Relaxed structures from a DFT study of Pd on In's site in InAs (F-43m)

They can include metastable forms and reference structures, such as a clean host or a free molecule. Learned potentials proposed many of the starting structures, and made any amorphous part.

A periodic cell (As64In63Pd, atomic moments summing to 0.7 μB), relaxed in r2SCAN+rVV10:
128
Lattice="-12.1647 0 12.1647 0 12.1647 12.1647 -12.1647 12.1647 0" pbc="T T T"
In -6.087 6.087 -0.002
In -3.032 6.056 3.031
In -6.082 9.111 3.039
In -12.163 9.176 2.999
In -15.171 12.156 3.013
As -4.559 4.55 4.56
As -7.602 7.593 4.564
As -10.633 10.645 4.563
As -13.678 13.685 4.561
In -6.081 0.005 6.083
In -12.162 6.086 6.078
In -6.082 6.065 6.081
In -15.202 9.135 6.077
In -9.121 9.11 6.086
In -3.041 9.11 6.076
In -12.158 12.164 6.081
In -6.083 12.154 6.081
In -15.198 15.2 6.084
In -12.163 18.251 6.088
As -7.607 4.548 7.606
As -10.644 7.593 7.611
As -4.564 7.593 7.6
As -13.68 10.646 7.607
As -7.602 10.639 7.604
As -16.725 13.687 7.609
As -10.64 13.689 7.604
As -13.682 16.729 7.607
In -9.133 6.054 9.133
In -18.256 9.133 9.128
In -12.165 9.119 9.129
In -6.084 9.109 9.122
In -15.204 12.165 9.129
In -9.121 12.166 9.123
In -18.253 15.196 9.135
In -12.159 15.209 9.127
In -15.202 18.25 9.127
As -13.683 7.595 10.649
As -7.61 7.592 10.644
As -10.642 10.644 10.643
As -4.558 10.645 10.632
As -13.683 13.689 10.646
As -7.601 13.688 10.641
As -16.726 16.727 10.647
As -10.644 16.735 10.646
As -13.678 19.785 10.641
As -10.655 4.528 10.655
As -16.727 10.646 10.651
As -19.781 13.674 10.652
Pd -12.172 0.03 12.173
In -12.168 6.063 12.17
In -6.077 6.086 12.164
In -15.206 9.12 12.166
In -9.126 9.12 12.166
In -2.994 9.177 12.164
In -18.254 12.159 12.175
In -12.165 12.164 12.165
In -6.076 12.163 12.159
In -21.322 15.154 12.191
In -15.205 15.207 12.17
In -9.124 15.209 12.161
In -12.165 18.261 12.165
As -22.91 13.574 13.616
As -13.585 22.948 13.588
As -13.679 4.528 13.681
As -16.721 7.592 13.687
As -10.645 7.595 13.684
As -19.777 10.64 13.694
As -13.687 10.644 13.687
As -7.602 10.646 13.681
As -16.727 13.687 13.687
As -10.646 13.689 13.683
As -4.554 13.682 13.68
As -19.776 16.719 13.686
As -13.683 16.733 13.683
As -7.604 16.728 13.683
As -16.705 19.795 13.673
As -10.643 19.785 13.679
In -12.165 9.12 15.205
In -6.071 9.135 15.203
In -21.299 12.181 15.194
In -15.209 12.165 15.207
In -9.127 12.165 15.204
In -24.298 15.171 15.188
In -18.239 15.215 15.207
In -12.169 15.208 15.204
In -6.078 15.199 15.196
In -21.281 18.252 15.213
In -15.196 18.267 15.197
In -9.126 18.25 15.201
As -13.686 7.591 16.719
As -16.728 10.638 16.725
As -10.648 10.646 16.726
As -19.766 13.697 16.727
As -13.689 13.687 16.726
As -7.604 13.687 16.724
As -22.803 16.727 16.727
As -16.722 16.748 16.72
As -10.647 16.728 16.725
As -19.762 19.782 16.727
As -13.675 19.796 16.708
As -16.716 22.821 16.72
In -15.208 15.216 18.237
In -9.132 15.196 18.249
In -18.245 18.261 18.249
In -9.123 9.133 18.255
In -12.175 12.159 18.25
In -21.284 15.218 18.257
As -13.693 10.637 19.77
As -16.726 13.697 19.765
As -10.651 13.675 19.776
As -19.769 16.748 19.773
As -13.687 16.719 19.775
As -22.815 19.787 19.777
As -16.726 19.782 19.768
As -19.773 22.819 19.775
In -15.191 12.179 21.294
In -18.252 15.217 21.287
In -12.188 15.156 21.318
In -21.293 18.27 21.296
In -15.211 18.252 21.284
In -24.305 21.334 21.321
In -21.325 24.3 21.322
As -16.723 16.726 22.806
As -19.779 19.789 22.819
As -13.611 13.571 22.905
As -22.92 22.931 22.914
In -15.181 15.168 24.299
In -21.327 21.338 24.305

A periodic cell (As27In26Pd, charge +1), relaxed in HSE06:
54
Lattice="9.1235 0 -9.1235 0 9.1235 -9.1235 9.1235 9.1235 0" pbc="T T T"
As 16.832 16.911 -16.852
As 13.689 13.691 -16.75
As 10.631 10.391 -16.727
In 9.132 6.168 -15.236
In 9.153 12.087 -15.217
As 10.659 7.587 -13.651
As 7.608 10.633 -13.654
As 13.678 10.693 -13.691
As 10.625 13.692 -13.678
As 16.732 13.691 -13.705
As 13.677 16.71 -13.693
In 12.142 12.181 -12.154
In 15.204 15.194 -12.162
In 9.124 9.101 -12.142
As 13.631 7.58 -10.674
As 16.708 10.375 -10.672
As 10.616 4.462 -10.63
As 7.608 7.565 -10.637
As 4.588 10.629 -10.636
As 10.625 10.651 -10.644
As 7.602 13.724 -10.647
As 13.667 13.69 -10.632
As 10.512 16.911 -10.542
Pd 9.107 0.151 -9.139
In 9.116 6.025 -9.13
In 3.002 6.169 -9.107
In 15.225 6.164 -9.146
In 6.104 9.101 -9.121
In 12.123 9.1 -9.143
In 3.021 12.083 -9.097
In 15.214 12.083 -9.147
In 9.111 12.188 -9.136
As 7.619 4.463 -7.626
As 4.594 7.588 -7.587
As 10.622 7.564 -7.624
As 13.636 10.626 -7.625
As 7.602 10.652 -7.621
As 10.621 13.721 -7.622
In 6.074 0.074 -6.085
In 6.095 6.009 -6.115
In 12.151 6.068 -6.097
In 9.103 9.101 -6.123
In 6.09 12.181 -6.106
In 12.14 12.197 -6.108
In 3.101 9.097 -6.019
As 4.551 4.537 -4.571
As 7.573 7.579 -4.616
As 10.622 10.628 -4.612
In 3.035 0.072 -3.052
In 5.994 9.073 -3.132
In 6.087 3.072 -3.032
In 3.007 6.009 -3.027
In 9.107 6.162 -3.028
In 9.093 12.086 -3.04

A periodic cell (As27In26Pd, charge -1), relaxed in HSE06 with forces of up to 0.16 eV/Å left:
54
Lattice="9.1235 0 -9.1235 0 9.1235 -9.1235 9.1235 9.1235 0" pbc="T T T"
In 12.103 12.156 -18.171
As 16.92 16.711 -16.873
As 10.509 10.54 -16.832
As 13.684 13.709 -16.727
In 6.197 9.128 -15.304
In 12.106 9.218 -15.25
In 9.196 12.167 -15.247
In 15.183 12.175 -15.193
As 10.666 7.607 -13.7
As 13.682 10.629 -13.688
As 7.634 10.651 -13.709
As 10.658 13.707 -13.686
As 16.705 13.713 -13.689
As 13.682 16.807 -13.686
In 6.062 6.119 -12.176
In 12.172 6.1 -12.152
In 9.136 9.117 -12.177
In 6.059 12.127 -12.177
In 12.185 12.175 -12.18
In 9.11 15.195 -12.152
In 15.261 9.215 -12.123
In 18.178 12.18 -12.13
As 13.725 7.611 -10.657
As 10.659 10.641 -10.653
As 7.587 13.636 -10.66
As 10.646 4.558 -10.645
As 7.601 7.614 -10.64
As 4.523 10.645 -10.61
As 16.848 10.559 -10.555
As 13.68 13.713 -10.648
As 10.457 16.714 -10.487
In 15.261 12.165 -9.194
In 9.123 6.077 -9.123
In 6.062 9.117 -9.109
In 12.187 9.115 -9.134
In 9.126 12.15 -9.121
In 6.123 15.21 -9.128
In 12.13 15.212 -9.106
Pd 9.108 18.209 -9.134
As 7.602 4.558 -7.599
As 4.529 7.612 -7.583
As 10.644 7.613 -7.606
As 7.59 10.642 -7.591
As 13.727 10.643 -7.635
As 10.666 13.632 -7.579
In 3.072 3 -6.061
In 0.024 6.071 -6.087
In 6.082 6.1 -6.086
In 12.184 6.113 -6.07
In 9.114 9.116 -6.066
As 4.564 4.56 -4.559
As 7.586 7.606 -4.54
As 10.613 10.651 -4.534
In 2.929 0.007 -2.937

A periodic cell (As27In26Pd, charge -3), relaxed in HSE06:
54
Lattice="9.1235 0 -9.1235 0 9.1235 -9.1235 9.1235 9.1235 0" pbc="T T T"
In 12.104 12.102 -18.176
In 15.26 15.279 -18.152
As 10.485 10.504 -16.906
As 13.682 13.671 -16.76
As 16.814 16.872 -16.814
In 12.092 9.234 -15.295
In 9.21 12.1 -15.286
In 18.156 15.275 -15.263
In 15.183 12.18 -15.184
In 12.174 15.169 -15.212
In 15.236 18.197 -15.239
As 10.642 7.62 -13.73
As 13.687 10.602 -13.697
As 7.594 10.671 -13.712
As 10.623 13.671 -13.71
As 16.759 13.67 -13.685
As 13.7 16.7 -13.702
In 12.158 6.136 -12.155
In 9.124 9.14 -12.2
In 12.194 12.179 -12.207
In 15.216 15.172 -12.179
In 12.169 18.19 -12.16
In 15.286 9.239 -12.092
In 18.179 12.104 -12.102
In 9.234 15.277 -12.123
As 10.66 4.546 -10.659
As 7.608 7.603 -10.655
As 4.556 10.668 -10.665
As 10.649 10.661 -10.657
As 13.725 7.624 -10.64
As 13.704 13.668 -10.639
As 7.618 13.755 -10.643
As 10.597 16.86 -10.584
As 16.89 10.516 -10.488
In 15.275 12.107 -9.204
In 12.136 15.267 -9.229
In 9.128 6.055 -9.128
In 6.068 9.139 -9.134
In 12.191 9.142 -9.124
In 9.131 12.211 -9.129
Pd 9.141 18.168 -9.149
As 7.596 4.546 -7.598
As 4.535 7.619 -7.618
As 10.65 7.603 -7.608
As 7.608 10.66 -7.606
As 13.704 10.672 -7.595
As 10.647 13.751 -7.617
In 3.032 3.083 -6.098
In 6.104 6.136 -6.095
In 9.137 9.14 -6.061
As 4.568 4.603 -4.565
As 7.618 7.624 -4.527
As 10.667 10.667 -4.547
In 6.109 3.084 -3.029

A periodic cell (As27In26Pd, charge -2, net moment 1 μB), relaxed in HSE06:
54
Lattice="9.1235 0 -9.1235 0 9.1235 -9.1235 9.1235 9.1235 0" pbc="T T T"
In 12.105 12.133 -18.17
In 15.249 15.228 -18.202
As 10.514 10.539 -16.845
As 16.864 16.769 -16.845
As 13.678 13.689 -16.734
In 12.102 9.216 -15.263
In 9.197 12.137 -15.256
In 15.287 18.209 -15.277
In 15.181 12.174 -15.187
In 12.18 15.209 -15.193
In 18.213 15.221 -15.234
As 10.651 7.604 -13.713
As 13.681 10.616 -13.689
As 7.613 10.651 -13.71
As 10.641 13.689 -13.691
As 16.722 13.692 -13.682
As 13.683 16.769 -13.685
In 12.164 6.109 -12.152
In 9.13 9.121 -12.185
In 6.077 12.149 -12.165
In 12.186 12.173 -12.186
In 15.191 15.214 -12.176
In 15.264 9.216 -12.11
In 18.178 12.147 -12.119
In 9.166 15.224 -12.129
In 12.087 18.211 -12.088
As 10.654 10.642 -10.65
As 7.596 13.678 -10.651
As 10.649 4.552 -10.647
As 7.6 7.608 -10.643
As 13.724 7.606 -10.646
As 4.53 10.649 -10.632
As 13.686 13.693 -10.641
As 16.843 10.558 -10.54
As 10.512 16.772 -10.516
In 15.259 12.142 -9.195
In 12.125 15.227 -9.158
In 9.124 6.069 -9.122
In 6.057 9.123 -9.116
In 12.193 9.122 -9.126
In 9.126 12.169 -9.121
As 7.598 4.551 -7.597
As 4.527 7.606 -7.596
As 10.647 7.607 -7.602
As 7.595 10.643 -7.595
As 13.72 10.648 -7.612
As 10.655 13.673 -7.59
In 3.054 3.023 -6.073
In 6.09 6.109 -6.086
In 9.12 9.122 -6.058
As 4.564 4.571 -4.559
As 7.599 7.606 -4.528
As 10.635 10.651 -4.534
Pd 9.111 9.101 -0.008

A periodic cell (As27In26Pd, net moment 3 μB), relaxed in HSE06:
54
Lattice="9.1235 0 -9.1235 0 9.1235 -9.1235 9.1235 9.1235 0" pbc="T T T"
As 10.524 10.54 -16.847
As 16.78 16.801 -16.778
As 13.673 13.668 -16.737
In 9.116 6.108 -15.215
In 12.129 9.152 -15.24
In 15.199 12.167 -15.2
In 12.16 15.193 -15.211
As 10.645 7.612 -13.688
As 7.601 10.645 -13.674
As 13.684 10.633 -13.686
As 10.634 13.668 -13.697
As 16.733 13.671 -13.676
As 13.684 16.711 -13.685
In 6.088 6.073 -12.157
In 12.171 6.098 -12.165
In 9.127 9.125 -12.158
In 12.17 12.166 -12.171
In 9.138 15.23 -12.152
In 15.24 9.153 -12.13
As 10.647 4.567 -10.647
As 7.604 7.601 -10.642
As 13.691 7.613 -10.642
As 4.571 10.646 -10.646
As 10.646 10.65 -10.643
As 7.609 13.701 -10.638
As 13.694 13.67 -10.636
As 10.593 16.801 -10.588
As 16.838 10.553 -10.53
In 6.113 3.015 -9.111
In 3.031 6.107 -9.128
In 9.124 6.08 -9.121
In 15.219 6.107 -9.112
In 6.085 9.125 -9.12
In 12.164 9.126 -9.123
In 9.124 12.172 -9.122
Pd 9.119 18.186 -9.128
As 7.601 4.566 -7.597
As 4.558 7.612 -7.601
As 10.643 7.601 -7.602
As 13.677 10.647 -7.598
As 7.601 10.65 -7.602
As 10.639 13.699 -7.606
In 6.09 0.016 -6.085
In 9.118 3.008 -6.113
In 3.039 3.063 -6.083
In 6.081 6.098 -6.075
In 9.121 9.126 -6.084
As 4.563 4.57 -4.559
As 7.604 7.612 -4.554
As 10.646 10.646 -4.57
In 3.036 0.016 -3.035
In 0.008 3.015 -3.011
In 6.089 3.062 -3.034
In 3.009 3.009 -0.008

A periodic cell (As27In26Pd, net moment 1 μB), relaxed in HSE06:
54
Lattice="9.1235 0 -9.1235 0 9.1235 -9.1235 9.1235 9.1235 0" pbc="T T T"
In 12.122 12.132 -18.188
As 16.853 16.792 -16.865
As 10.574 10.505 -16.772
As 13.691 13.697 -16.732
In 9.138 6.118 -15.221
In 12.154 9.182 -15.207
In 9.183 12.14 -15.232
In 15.201 12.173 -15.203
As 10.656 7.611 -13.682
As 7.622 10.65 -13.687
As 13.689 10.655 -13.68
As 10.648 13.697 -13.678
As 16.731 13.692 -13.687
As 13.687 16.748 -13.684
In 6.082 6.084 -12.161
In 12.156 6.085 -12.153
In 9.127 9.119 -12.161
In 15.211 9.16 -12.166
In 12.171 12.173 -12.165
In 18.221 12.136 -12.129
As 13.686 7.607 -10.654
As 7.593 13.671 -10.655
As 10.641 4.536 -10.631
As 7.603 7.597 -10.643
As 16.794 10.481 -10.592
As 4.549 10.643 -10.62
As 10.645 10.647 -10.645
As 13.684 13.691 -10.631
As 10.486 16.786 -10.542
Pd 9.13 0.014 -9.123
In 3.01 6.125 -9.108
In 9.123 6.074 -9.123
In 6.084 9.119 -9.118
In 12.163 9.118 -9.129
In 15.253 12.13 -9.145
In 9.123 12.17 -9.123
As 7.618 4.537 -7.601
As 4.554 7.616 -7.593
As 10.643 7.598 -7.604
As 7.601 10.648 -7.602
As 13.689 10.64 -7.617
As 10.65 13.675 -7.594
In 6.136 0.037 -6.123
In 3.057 3.05 -6.072
In 6.086 6.085 -6.096
In 12.168 6.085 -6.082
In 9.118 9.118 -6.085
As 4.564 4.571 -4.558
As 7.59 7.603 -4.569
As 10.632 10.646 -4.565
In 2.992 0.037 -2.995
In 6.069 3.038 -3.046
In 9.108 6.098 -3.038
In 6.103 6.109 -0.014

A periodic cell (As27In26Pd, charge +1), relaxed in DD-RSH-CAM:
54
Lattice="9.1235 0 -9.1235 0 9.1235 -9.1235 9.1235 9.1235 0" pbc="T T T"
As 16.833 16.922 -16.853
As 13.69 13.692 -16.754
As 10.631 10.381 -16.728
In 9.127 6.174 -15.24
In 9.16 12.081 -15.221
As 10.66 7.585 -13.651
As 7.609 10.634 -13.655
As 13.678 10.699 -13.691
As 10.621 13.693 -13.677
As 16.736 13.692 -13.705
As 13.677 16.708 -13.693
In 12.141 12.184 -12.152
In 15.204 15.193 -12.162
In 9.124 9.101 -12.143
As 13.631 7.578 -10.674
As 16.707 10.368 -10.672
As 10.616 4.457 -10.629
As 7.609 7.564 -10.637
As 4.588 10.63 -10.636
As 10.624 10.651 -10.644
As 7.603 13.728 -10.647
As 13.667 13.691 -10.628
As 10.511 16.922 -10.54
In 15.219 12.077 -9.153
Pd 9.106 0.153 -9.14
In 9.116 6.023 -9.13
In 2.998 6.175 -9.112
In 15.23 6.17 -9.141
In 6.103 9.101 -9.121
In 12.124 9.1 -9.143
In 3.016 12.077 -9.091
In 9.11 12.19 -9.136
As 7.62 4.457 -7.627
As 4.593 7.586 -7.587
As 10.622 7.563 -7.624
As 13.637 10.627 -7.625
As 7.602 10.652 -7.622
As 10.62 13.724 -7.622
In 6.074 0.071 -6.085
In 6.097 6.007 -6.117
In 12.151 6.066 -6.097
In 9.103 9.101 -6.122
In 6.091 12.184 -6.107
In 12.139 12.198 -6.109
In 3.103 9.098 -6.017
As 4.551 4.537 -4.572
As 7.573 7.576 -4.616
As 10.622 10.63 -4.611
In 3.034 0.07 -3.052
In 5.992 9.072 -3.134
In 6.088 3.072 -3.031
In 3.005 6.007 -3.025
In 9.112 6.168 -3.024
In 9.087 12.081 -3.036

A periodic cell (As27In26Pd, charge -1), relaxed in DD-RSH-CAM with forces of up to 0.17 eV/Å left:
54
Lattice="9.1235 0 -9.1235 0 9.1235 -9.1235 9.1235 9.1235 0" pbc="T T T"
In 12.101 12.154 -18.166
As 16.921 16.71 -16.872
As 10.501 10.535 -16.84
As 13.685 13.71 -16.728
In 6.2 9.127 -15.307
In 12.102 9.223 -15.254
In 9.201 12.166 -15.249
In 15.182 12.175 -15.193
As 10.669 7.608 -13.701
As 13.682 10.626 -13.688
As 7.635 10.652 -13.711
As 10.658 13.709 -13.685
As 16.704 13.715 -13.69
As 13.682 16.814 -13.686
In 6.061 6.122 -12.177
In 12.173 6.101 -12.151
In 9.136 9.117 -12.178
In 6.058 12.125 -12.178
In 12.185 12.174 -12.181
In 9.11 15.195 -12.152
In 15.265 9.221 -12.12
In 18.174 12.179 -12.129
As 13.727 7.613 -10.658
As 10.659 10.641 -10.654
As 7.586 13.635 -10.661
As 10.647 4.556 -10.646
As 7.602 7.614 -10.64
As 4.521 10.646 -10.609
As 13.679 13.715 -10.648
As 16.856 10.556 -10.548
As 10.456 16.713 -10.487
In 15.262 12.164 -9.199
In 9.123 6.074 -9.123
In 6.061 9.117 -9.109
In 12.188 9.115 -9.134
In 9.126 12.151 -9.121
In 6.124 15.212 -9.128
In 12.129 15.213 -9.105
Pd 9.107 18.197 -9.135
As 7.601 4.555 -7.598
As 4.527 7.614 -7.581
As 10.643 7.612 -7.606
As 7.59 10.642 -7.591
As 13.729 10.643 -7.636
As 10.668 13.63 -7.578
In 3.073 2.997 -6.06
In 0.026 6.071 -6.087
In 6.082 6.1 -6.086
In 12.185 6.115 -6.069
In 9.114 9.116 -6.065
As 4.564 4.56 -4.559
As 7.585 7.608 -4.538
As 10.612 10.652 -4.532
In 12.05 9.129 -2.933

A periodic cell (As27In26Pd, charge -3), relaxed in DD-RSH-CAM:
54
Lattice="9.1235 0 -9.1235 0 9.1235 -9.1235 9.1235 9.1235 0" pbc="T T T"
In 12.101 12.099 -18.174
In 15.262 15.281 -18.149
As 10.478 10.499 -16.912
As 13.681 13.669 -16.763
As 16.815 16.876 -16.814
In 12.088 9.238 -15.299
In 9.212 12.097 -15.289
In 18.153 15.277 -15.264
In 15.182 12.179 -15.183
In 12.173 15.168 -15.214
In 15.235 18.196 -15.239
As 10.643 7.62 -13.733
As 13.687 10.598 -13.697
As 7.593 10.673 -13.713
As 10.62 13.67 -13.71
As 16.761 13.669 -13.685
As 13.701 16.698 -13.703
In 12.158 6.137 -12.155
In 9.124 9.14 -12.202
In 12.194 12.178 -12.208
In 15.217 15.171 -12.178
In 12.17 18.19 -12.161
In 15.289 9.243 -12.088
In 18.176 12.101 -12.099
In 9.237 15.279 -12.122
As 10.661 4.544 -10.661
As 7.609 7.603 -10.654
As 4.554 10.67 -10.666
As 10.649 10.661 -10.656
As 13.729 7.624 -10.641
As 13.704 13.667 -10.637
As 7.619 13.759 -10.642
As 10.598 16.864 -10.584
As 16.895 10.512 -10.482
In 15.277 12.105 -9.206
In 12.135 15.268 -9.232
Pd 9.141 18.163 -9.15
In 9.128 6.052 -9.128
In 6.066 9.139 -9.134
In 12.193 9.142 -9.125
In 9.131 12.212 -9.129
As 7.595 4.544 -7.596
As 4.532 7.619 -7.616
As 10.65 7.603 -7.608
As 7.608 10.66 -7.606
As 13.705 10.674 -7.594
As 10.647 13.754 -7.617
In 3.031 3.084 -6.098
In 6.104 6.137 -6.094
In 9.136 9.14 -6.059
As 4.568 4.604 -4.564
As 7.617 7.624 -4.524
As 10.668 10.668 -4.546
In 6.11 3.086 -3.028

A periodic cell (As27In26Pd, charge -2, net moment 1 μB), relaxed in DD-RSH-CAM:
54
Lattice="9.1235 0 -9.1235 0 9.1235 -9.1235 9.1235 9.1235 0" pbc="T T T"
In 12.105 12.132 -18.168
In 15.25 15.228 -18.2
As 10.512 10.539 -16.847
As 16.865 16.768 -16.845
As 13.678 13.689 -16.735
In 12.1 9.217 -15.265
In 9.199 12.137 -15.257
In 15.289 18.205 -15.279
In 15.181 12.173 -15.187
In 12.181 15.21 -15.192
In 18.212 15.221 -15.234
As 10.652 7.604 -13.715
As 13.681 10.614 -13.689
As 7.613 10.652 -13.712
As 10.641 13.69 -13.691
As 16.722 13.693 -13.682
As 13.683 16.773 -13.685
In 12.165 6.11 -12.153
In 9.129 9.122 -12.187
In 6.077 12.148 -12.165
In 12.186 12.173 -12.186
In 15.19 15.216 -12.177
In 15.265 9.218 -12.109
In 18.177 12.148 -12.119
In 9.168 15.224 -12.128
In 12.085 18.207 -12.086
As 10.654 10.642 -10.65
As 7.596 13.679 -10.651
As 10.651 4.551 -10.648
As 7.601 7.608 -10.643
As 13.726 7.607 -10.647
As 4.528 10.65 -10.633
As 13.686 13.694 -10.641
As 16.844 10.56 -10.539
As 10.512 16.772 -10.515
In 15.259 12.142 -9.196
In 12.125 15.227 -9.16
In 9.124 6.067 -9.122
In 6.056 9.123 -9.117
In 12.194 9.122 -9.126
In 9.126 12.169 -9.121
As 7.597 4.55 -7.596
As 4.526 7.606 -7.595
As 10.647 7.608 -7.603
As 7.595 10.643 -7.595
As 13.722 10.649 -7.611
As 10.656 13.674 -7.589
In 3.055 3.022 -6.073
In 6.089 6.11 -6.086
In 9.121 9.122 -6.057
As 4.564 4.571 -4.559
As 7.599 7.605 -4.526
As 10.636 10.652 -4.532
Pd 9.11 9.1 -0.009

A periodic cell (As27In26Pd, charge -1, net moment 2 μB), relaxed in DD-RSH-CAM:
54
Lattice="9.1235 0 -9.1235 0 9.1235 -9.1235 9.1235 9.1235 0" pbc="T T T"
In 12.131 12.102 -18.182
In 15.24 15.267 -18.217
As 10.597 10.492 -16.766
As 16.821 16.858 -16.831
As 13.691 13.691 -16.744
In 9.094 6.15 -15.24
In 12.171 9.159 -15.199
In 9.188 12.105 -15.234
In 15.205 12.184 -15.202
In 12.17 15.192 -15.202
As 10.654 7.601 -13.682
As 7.608 10.652 -13.681
As 13.685 10.661 -13.686
As 10.63 13.691 -13.679
As 16.747 13.69 -13.688
As 13.687 16.729 -13.683
In 9.126 9.119 -12.164
In 15.193 9.147 -12.179
In 6.092 12.182 -12.152
In 12.169 12.184 -12.164
In 15.205 15.191 -12.163
In 12.145 6.066 -12.146
In 18.199 12.102 -12.128
In 9.156 15.265 -12.134
As 13.68 7.596 -10.654
As 10.641 4.505 -10.635
As 7.609 7.586 -10.637
As 16.765 10.48 -10.609
As 4.563 10.65 -10.637
As 10.642 10.651 -10.642
As 7.606 13.718 -10.643
As 13.682 13.689 -10.62
As 10.537 16.855 -10.552
In 15.245 12.1 -9.168
Pd 9.12 0.071 -9.128
In 9.125 6.043 -9.121
In 3.002 6.149 -9.148
In 6.082 9.118 -9.12
In 12.165 9.117 -9.125
In 9.123 12.188 -9.123
As 7.612 4.505 -7.604
As 4.564 7.599 -7.592
As 10.64 7.586 -7.606
As 13.68 10.648 -7.604
As 7.604 10.651 -7.604
As 10.639 13.717 -7.604
In 6.111 0.006 -6.105
In 3.034 3.062 -6.089
In 6.1 6.065 -6.1
In 9.121 9.118 -6.081
As 4.562 4.566 -4.56
As 7.593 7.596 -4.567
As 10.642 10.649 -4.567
In 3.016 0.005 -3.013

A periodic cell (As27In26Pd, net moment 3 μB), relaxed in DD-RSH-CAM:
54
Lattice="9.1235 0 -9.1235 0 9.1235 -9.1235 9.1235 9.1235 0" pbc="T T T"
As 10.517 10.535 -16.855
As 16.778 16.803 -16.775
As 13.672 13.667 -16.739
In 9.115 6.109 -15.215
In 12.125 9.158 -15.244
In 15.198 12.166 -15.199
In 12.159 15.192 -15.211
As 10.647 7.613 -13.69
As 7.602 10.647 -13.674
As 13.684 10.631 -13.686
As 10.633 13.667 -13.697
As 16.734 13.67 -13.676
As 13.684 16.709 -13.685
In 6.089 6.073 -12.157
In 12.171 6.099 -12.165
In 9.128 9.124 -12.159
In 12.17 12.166 -12.171
In 9.14 15.232 -12.152
In 15.244 9.158 -12.127
As 10.648 4.566 -10.647
As 7.604 7.601 -10.641
As 13.693 7.614 -10.644
As 4.57 10.647 -10.645
As 10.646 10.65 -10.643
As 7.609 13.703 -10.638
As 13.695 13.669 -10.635
As 10.596 16.803 -10.591
As 16.845 10.55 -10.524
In 6.116 3.013 -9.113
In 3.031 6.109 -9.129
In 9.124 6.078 -9.121
In 15.219 6.109 -9.11
In 6.084 9.124 -9.119
In 12.164 9.125 -9.123
In 9.124 12.172 -9.122
Pd 9.118 18.177 -9.129
As 7.6 4.565 -7.596
As 4.556 7.613 -7.599
As 10.643 7.601 -7.603
As 13.677 10.648 -7.599
As 7.601 10.65 -7.602
As 10.639 13.701 -7.607
In 6.088 0.017 -6.083
In 9.122 3.005 -6.116
In 3.038 3.064 -6.084
In 6.081 6.099 -6.075
In 9.121 9.125 -6.084
As 4.563 4.57 -4.559
As 7.603 7.613 -4.552
As 10.645 10.648 -4.57
In 3.038 0.018 -3.036
In 0.006 3.013 -3.008
In 6.089 3.063 -3.033
In 3.005 3.007 -0.004

A periodic cell (As27In26Pd, net moment 1 μB), relaxed in DD-RSH-CAM:
54
Lattice="9.1235 0 -9.1235 0 9.1235 -9.1235 9.1235 9.1235 0" pbc="T T T"
In 12.12 12.129 -18.185
As 16.848 16.795 -16.862
As 10.568 10.497 -16.779
As 13.69 13.696 -16.733
In 9.134 6.121 -15.221
In 12.153 9.186 -15.209
In 9.186 12.137 -15.235
In 15.201 12.175 -15.203
As 10.657 7.611 -13.683
As 7.622 10.651 -13.686
As 13.689 10.655 -13.68
As 10.647 13.695 -13.679
As 16.733 13.691 -13.686
As 13.687 16.747 -13.684
In 6.082 6.085 -12.161
In 12.156 6.085 -12.153
In 9.127 9.12 -12.162
In 15.213 9.164 -12.165
In 12.171 12.174 -12.164
In 18.217 12.132 -12.124
As 13.686 7.608 -10.655
As 7.594 13.675 -10.653
As 10.641 4.534 -10.631
As 7.604 7.597 -10.642
As 16.8 10.472 -10.584
As 4.55 10.644 -10.62
As 10.644 10.648 -10.644
As 13.686 13.69 -10.629
As 10.491 16.788 -10.546
In 3.011 6.128 -9.113
In 9.123 6.072 -9.123
Pd 0.006 9.122 -9.125
In 6.083 9.119 -9.118
In 12.164 9.118 -9.128
In 15.257 12.127 -9.149
In 9.123 12.172 -9.123
As 7.617 4.534 -7.601
As 4.554 7.616 -7.592
As 10.642 7.598 -7.604
As 7.601 10.648 -7.602
As 13.688 10.642 -7.616
As 10.649 13.68 -7.596
In 6.135 0.037 -6.123
In 3.055 3.053 -6.073
In 6.086 6.086 -6.096
In 12.168 6.086 -6.083
In 9.119 9.119 -6.084
As 4.564 4.571 -4.558
As 7.589 7.604 -4.569
As 10.632 10.648 -4.565
In 2.994 0.036 -2.995
In 6.071 3.042 -3.044
In 9.111 6.101 -3.039
In 6.101 6.112 -0.01

A periodic cell (As27In26Pd, charge -1, net moment 2 μB), relaxed in HSE06:
54
Lattice="9.1235 0 -9.1235 0 9.1235 -9.1235 9.1235 9.1235 0" pbc="T T T"
In 12.131 12.102 -18.182
In 15.24 15.267 -18.217
As 10.597 10.492 -16.766
As 16.821 16.858 -16.831
As 13.691 13.691 -16.744
In 9.094 6.15 -15.24
In 12.171 9.159 -15.199
In 9.188 12.105 -15.234
In 15.205 12.184 -15.202
In 12.17 15.192 -15.202
As 10.654 7.601 -13.682
As 7.608 10.652 -13.681
As 13.685 10.661 -13.686
As 10.63 13.691 -13.679
As 16.747 13.69 -13.688
As 13.687 16.729 -13.683
In 9.126 9.119 -12.164
In 15.193 9.147 -12.179
In 6.092 12.182 -12.152
In 12.169 12.184 -12.164
In 15.205 15.191 -12.163
In 12.145 6.066 -12.146
In 18.199 12.102 -12.128
In 9.156 15.265 -12.134
As 13.68 7.596 -10.654
As 10.641 4.505 -10.635
As 7.609 7.586 -10.637
As 16.765 10.48 -10.609
As 4.563 10.65 -10.637
As 10.642 10.651 -10.642
As 7.606 13.718 -10.643
As 13.682 13.689 -10.62
As 10.537 16.855 -10.552
In 15.245 12.1 -9.168
Pd 9.12 0.071 -9.128
In 9.125 6.043 -9.121
In 3.002 6.149 -9.148
In 6.082 9.118 -9.12
In 12.165 9.117 -9.125
In 9.123 12.188 -9.123
As 7.612 4.505 -7.604
As 4.564 7.599 -7.592
As 10.64 7.586 -7.606
As 13.68 10.648 -7.604
As 7.604 10.651 -7.604
As 10.639 13.717 -7.604
In 6.111 0.006 -6.105
In 3.034 3.062 -6.089
In 6.1 6.065 -6.1
In 9.121 9.118 -6.081
As 4.562 4.566 -4.56
As 7.593 7.596 -4.567
As 10.642 10.649 -4.567
In 3.016 0.005 -3.013
